Computed values

* monoclinic ScYN<sub>2</sub> in C2/m, (010) surface, 5.0 Å film: PBEsol calculated band gap 0.23 eV
* Na4Mg4Sb3P in Cm: r²SCAN hole mass (harmonic mean over directions) 0.332 m_e, energy of mixing from NaMgP and NaMgSb in the P63mc structure 21.52 meV/atom
* nadorite (PbSbO<sub>2</sub>Cl): PBE lattice constant a 5.690 Å, lattice constant b 12.56 Å, lattice constant c 5.516 Å, density 6.678 g/cm³, mean distance to the nearest neighbour 2.422 Å, shortest distance between two atoms 2.131 Å [expt.: a = 5.603, b = 12.245, c = 5.448 Å (diffraction, on the paper's own axes), density 7.072 g/cm³ (nadorite, calculated from X-ray cell)]
* monoclinic AlAgCl<sub>4</sub> in C2/m, two-dimensional (2D) nanosheet, 2 layers: PET-OMat-S+D3(BJ) (machine-learned potential) cleavage energy 0.22 J/m²